Computed values

Li3AlCl6 (lithium aluminum chloride) (R3); r²SCAN+rVV10; theoretical direct gap Eg^dir 5.96 eV
Ta3SeBr7 (P3m1); HSE06; theoretical direct gap Eg^dir 1.52 eV
BaGe2As2 (P42mc); r2SCAN; theoretical direct gap Eg^dir 0.65 eV
NiWO4 (nickel tungsten oxide) (P2/c); HSE06; theoretical direct gap Eg^dir 3.92 eV; vs measured: NiWO4 (P2/c): smallest direct gap = 3.0 eV (nanostructure, UV-Vis-NIR absorbance)